Simulation summary

PBEsol0 predicts that a sheet of Ga2AlN3 (Fmm2, orthorhombic) (2-layer slab) has an ionisation energy of 6.56 eV.

GGA-PBEsol gives a (110) slab of tetragonal GeS2 (I-42d, tetragonal) (11.8 Å thick film) an EA of 4.61 eV.

PBE+D3(BJ) predicts that ordered MoSe1.5Te0.5 (P3m1, trigonal) has a cell length a of 3.332 Å and a c-axis lattice parameter of 12.97 Å.

GGA-PBE gives CuAgLa (P-6m2, hexagonal) a mean atomic volume of 23.2 Å^3/atom.

PBE+D3(BJ) gives ordered Bi2Te1.5Se1.5 (R-3m, rhombohedral) a VRH shear modulus G of 23.30 GPa, a Hill-averaged Young's modulus of 58.30 GPa, an elastic stiffness constant C11 of 81.01 GPa, an elastic stiffness constant C12 of 21.98 GPa, an elastic stiffness constant C13 of 27.08 GPa and an elastic stiffness constant C33 of 46.65 GPa.

GGA-PBE predicts that the neutral Ta vacancy (V(Ta)) in ordered Ta0.5Nb0.5Co2 (F-43m, cubic) (supercell size: 24 atoms, reference: pure elements) has an E_f of 2.38 eV.

GGA-PBE predicts that the (100) surface of rutile VO2 (P42/mnm) (9.1 Å film) (remark: doubtful: it includes the strain energy of another functional's geometry) has a surface energy per unit area of 0.56 J/m^2.

GGA-PBEsol gives In substituting for Sn in Nb6SnPb (Pm-3) (1 in 4) a cell length a of 5.280 Å, a doped-site bond distance d_avg, averaged over the 12 nearest neighbours of 2.951 Å and a relative change in mean atomic volume of 0.030 %.

GGA-PBE gives the (10-10) surface of Hf2S (P63/mmc) (5.9 Å film) a surface energy per unit area of 2.01 J/m^2.

r2SCAN meta-GGA predicts that zinc-blende TaC has a cell length a of 4.818 Å, a ρ_calc of 11.46 g/cm3, an average nearest-neighbor distance of 2.086 Å and a shortest interatomic distance of 2.086 Å. As measured, TaC (Fm-3m) has a density of 14.48 g/cm³ (theoretical density).

HSE06@PBE predicts that AlInO3 (C2/m, monoclinic) has a calculated bandgap energy of 4.02 eV.

GGA-PBE predicts that a (110) slab of ordered Si0.5Ge0.5 (Imm2, orthorhombic) (3.4 Å thick hydrogen-passivated film) has an EA of 3.13 eV.

RPBE+D3 gives a sheet of Sb2Se3 (Pnma, orthorhombic) (2-layer slab) an ionisation energy of 4.67 eV. When Sb2Se3 (orthorhombic, Pbnm setting, Pnma) is measured, the ionisation energy is 5.13 eV ((100) face, XPS valence band edge and secondary electron cut-off).

HSE06@PBE predicts that ordered Cd0.5Zn0.5Se0.5Te0.5 (R3m, rhombohedral) has a calculated lowest direct bandgap of 1.349 eV.

PBE+D3(BJ) gives neutral H in an interstitial position (H(i)) in ordered GaSe0.875S0.125 (P3m1, trigonal) (48-atom simulation cell) a calculated widest DOS gap near the Fermi level EF of 0.714 eV and a calculated HOMO-LUMO gap of 0.000 eV.

GGA-PBE gives neutral O in an interstitial position (O(i)) in NbVC2 (R-3m, rhombohedral) (supercell size: 28 atoms, reference: pure elements) (remark: doubtful: it includes the strain energy of another functional's geometry) an E_f of 2.39 eV.

WC predicts that a (111) slab of fluorite-type NiSi2 (6.3 Å thick film) (remark: doubtful: it includes the strain energy of another functional's geometry) has a surface energy per unit area of 1.22 J/m^2.

r2SCAN+D3(BJ) gives GeSSe (P3m1, trigonal) an E_form of -0.26 eV atom⁻¹.

PET-OMat-S (machine-learned potential) predicts that a neutral Na vacancy in NaCrN2 (I-42d) (32-atom cell, from the pure elements) has an E_f of 1.39 eV.

PBE+D3(BJ) gives a sheet of MoSSe (Cm) (1 layer) an ionisation energy of 5.52 eV.

GGA-PBEsol gives a (11-20) slab of C7Si (P3m1, trigonal) (6.6 Å thick film) an E_vac − EF of 5.12 eV.

SevenNet-l3i5 (machine-learned potential) predicts that Bi substituting for Pb in PbCdTe2 (R-3m) (1 in 7) has a ΔE_sub of 0.42 eV.

GGA-PBEsol predicts that LuYO3 (R3c, rhombohedral) has a static k value of 15.2.

GGA-PBEsol predicts that the (100) surface of NaAlGe (P4/nmm) (10.4 Å film) has a calculated bandgap energy of 0.00 eV.

r2SCAN+rVV10 predicts that B2 ScMg has a mean density of states in a window of roughly ±0.2 eV centred on EF of 1.063 states/eV per atom and a ⟨vF⟩ of 3.627 10⁵ m/s.

GGA-PBEsol predicts that IrPd2NiGe2 (P-4m2) (remark: doubtful: it includes the strain energy of another functional's geometry) has an E_form of -0.41 eV atom⁻¹.

r2SCAN+rVV10 predicts that a substitutional Cl impurity at the Te site (Cl(Te)) (site 3 of 6) in BiSb3Te6 (P1, triclinic) (1 out of 18) (remark: doubtful: it includes the strain energy of another functional's geometry) has a ΔE_sub of -0.55 eV.

GGA-PBEsol gives MnZnTe2 (R3m) (remark: not the ground state) a cell length a of 4.352 Å, a c-axis lattice parameter of 21.35 Å, a ρ_calc of 5.341 g/cm3, an average nearest-neighbor distance of 2.651 Å and a shortest interatomic distance of 2.634 Å.

SevenNet-0 (machine-learned potential) predicts that a substitutional Sn impurity at the Al site (Sn(Al)) in AlCu6Ir (R-3m, rhombohedral) (1 out of 4) has a ΔE_sub of 0.95 eV.

SevenNet-0 (machine-learned potential) gives 1T-PdTe2 a mean atomic volume of 25.6 Å^3/atom. In experiments on it, the volume is 23.90 Å³/atom (113 K, diffraction).

vdW-DF-cx gives tau-Co23B6 a mean density of states in a window of roughly ±0.4 eV centred on EF of 1.148 states/eV per atom, a spin polarisation in the vicinity of the Fermi level of -53.76 % and a max. atomic spin moment ms of 1.862 μ_B.

GGA-PBEsol gives the neutral Se vacancy (V(Se)) (site 1 of 2) in Cd3S2Se (Cm, monoclinic) (supercell size: 36 atoms, reference: pure elements) an E_f of 2.55 eV.